DFT results

According to PET-OMAD-S+D3(BJ) (machine-learned potential), indium gallium selenide (InGaSe2) (P3m1) has a cell volume per atom of 25.0 A^3/atom.
According to DFT-HSE06, the (110) face of WPt5Zn4 intermetallic (P4/mmm) (7.9 Å film) has a computed Eg of 0.00 eV.
According to PET-OMat-S (machine-learned potential), ZnMgSiGeP4 (I-4) has an elastic constant C44 of 53.51 GPa, a largest normal-mode wavenumber at the simulation cell's Brillouin-zone center of 441.2 cm-1, an E_mix (ref. MgZnSi2P4 and MgZnGe2P4, both I-4) of 2.258 meV atom⁻¹, a ν (Hill average) of 0.261, an isotropic aggregate VP of 6.342 km s⁻¹ and an isotropic aggregate VS of 3.606 km s⁻¹.
At the DFT-r2SCAN level, Ge3Si8C (Cm) shows a lattice constant a of 8.886 Å, a b of 3.765 Å and a unit-cell parameter c of 14.93 Å.
At the HISS level, a (100)-oriented Ruddlesden-Popper TiSr2O4 surface (I4/mmm) (9.7 Å film) shows an ionization potential (IP) of 5.31 eV.
At the DFT-HSE06 level, AlGa3PAs3 (P3m1) shows a lattice constant a of 3.969 Å, a unit-cell parameter c of 13.07 Å, a crystallographic density Dx of 4.581 g/cm3, a mean distance to the closest neighbouring atom of 2.423 Å and a shortest nearest-neighbor distance of 2.379 Å.
According to PET-OMat-S (machine-learned potential), potassium lanthanum rhenium nitride (K2LaReN4) (I-4) (remark: doubtful: it relaxed to a cell whose proportions differ from the given one's by over 8%) has a cell volume per atom of 21.2 A^3/atom.
At the DFT-PBEsol level, V_Mg^{×} (site 2 of 3) in Mg5HfAg4 intermetallic (P4/mmm) (40-atom cell, from the pure elements) shows a formation energy of 1.63 eV.
At the r2SCAN+rVV10 level, V_B^{×} in tungsten boride (WB2) (R-3m) (36-atom cell) shows a density of states N(E) averaged over approximately EF ± 0.4 eV of 0.214 states/eV per atom.
According to DFT-PBEsol, Na substituting for Ca (next to 6 Ga and 2 Ni) in Ca3NiGa3 (P-1) (1 in 12) has a density of states N(E) averaged over approximately EF ± 0.4 eV of 0.641 states/eV per atom.
According to DFT-HSE06, Sb_i^{×} in In5P4Sb (Cm) (30-atom cell) has a computed largest energy gap near the Fermi level of 0.718 eV and a computed energy gap between occupied and unoccupied states of 0.000 eV.
At the DFT-r2SCAN level, the (100) face of calcium manganese nickel phosphide (CaMnNiP2) (I-4m2) (5.7 Å film) shows a density of states N(E) averaged over approximately EF ± 0.2 eV of 0.403 states/eV per atom, a DOS spin polarization near EF of -27.85 % and a max. atomic spin moment ms of 3.589 μ_B.
According to DFT-HSE06, V_Zr^{×} (13-fold site) in Zr6MnSn2 intermetallic (P-62m) (27-atom cell) has a density of states N(E) averaged over approximately EF ± 0.4 eV of 0.760 states/eV per atom.
According to DFT (LDA), the (110) surface of Hf3Au5 (P4/mmm) (12.4 Å film) has a density of states N(E) averaged over approximately EF ± 0.2 eV of 0.608 states/eV per atom.
According to DFT-PBEsol, the (110) face of Hf3ZrFe4 intermetallic (P4/mmm) (6.6 Å film) has an E_surf of 2.46 J m-2.
At the DFT (LDA) level, ε-Al8Fe5 shows a density of states N(E) averaged over approximately EF ± 0.4 eV of 0.613 states/eV per atom, a DOS spin polarization near EF of -47.83 % and a max. atomic spin moment ms of 1.649 μ_B.
According to r2SCAN+D3(BJ), Zn substituting for Ta in 1T-TaS2 (P-3m1) (25% Zn) has a density of states N(E) averaged over approximately EF ± 0.4 eV of 0.263 states/eV per atom.
At the DFT-HSE06 level, YPo (Fm-3m) shows a cell volume per atom of 31.4 A^3/atom. In experiments on it, the volume is 30.53 Å³/atom (diffraction).
At the DFT-HSE06 level, the (10-10) face of iron silicide (Fe5Si) (P-3m1) (10.2 Å film) shows a net magnetization of 2.30 μB/atom.
At the TASK level, the (101) face of strontium aluminum telluride (SrAl2Te4) (P4/nbm) (7.7 Å film) shows an ionization potential (IP) of 5.58 eV.
At the DFT-PBEsol level, NbRuCoAg (Pmmm) shows a density of states N(E) averaged over approximately EF ± 0.4 eV of 0.709 states/eV per atom, a shear modulus (VRH average) of 107.8 GPa, a Young's modulus (Voigt–Reuss–Hill average) of 279.1 GPa, a max. atomic spin moment ms of 0.788 μ_B and a ν (Hill average) of 0.295.
At the SOGGA level, V_Pd^{×} (next to 2 Pd and 10 Pt) in Pt4Pd3 intermetallic (Immm) (35-atom cell, Pd-rich) (remark: doubtful: it includes the strain energy of another functional's geometry) shows a formation energy of 1.68 eV.
At the MACE-MPA-0 (machine-learned potential) level, HfRhNiZn intermetallic (I-4m2) shows a compression modulus of 169 GPa.
At the DFT-HSE06 level, the (101) face of BaMn2Bi2 intermetallic (I4/mmm) (12.9 Å film) (remark: not the ground state; doubtful: it includes the strain energy of another functional's geometry) shows an E_surf of 1.06 J m-2.
According to DFT-r2SCAN, the (001) surface of CaNi4Si6 (I-42m) (12.6 Å film) has a mean distance to the closest neighbouring atom of 2.279 Å, an extent of the slab's atomic coordinates along the surface normal of 11.89 Å and a shortest nearest-neighbor distance of 2.151 Å.
According to TM, HgHfTiAg intermetallic (Cmm2) has a density of states N(E) averaged over approximately EF ± 0.4 eV of 0.542 states/eV per atom.
According to DFT-r2SCAN, the (101) face of HfVAu4 intermetallic (P4/mmm) (12.8 Å film) has a workfunction of 4.82 eV.
At the DFT-r2SCAN level, the (010) face of potassium mercury aluminum sulfide (KHg2AlS4) (I222) (11.2 Å film) shows an electron affinity (EA) of 4.20 eV.
At the BEEF-vdW level, scandium nickel aluminum nitride (ScNiAlN) (P4/nmm) shows a density of states N(E) averaged over approximately EF ± 0.2 eV of 0.410 states/eV per atom.
At the N12-SX level, Mg2C3 (C2/m) shows a computed Eg of 2.29 eV.
At the DFT-HSE06 level, Ta3Pt intermetallic (Pm-3n) shows a density of states N(E) averaged over approximately EF ± 0.4 eV of 0.732 states/eV per atom.
At the r2SCAN+D3(BJ)-ATM+SOC level, V_Ti^{×} (site 2 of 2) in zirconium titanium nitride (ZrTi3N2) (Amm2) (24-atom cell) shows a density of states N(E) averaged over approximately EF ± 0.4 eV of 0.560 states/eV per atom.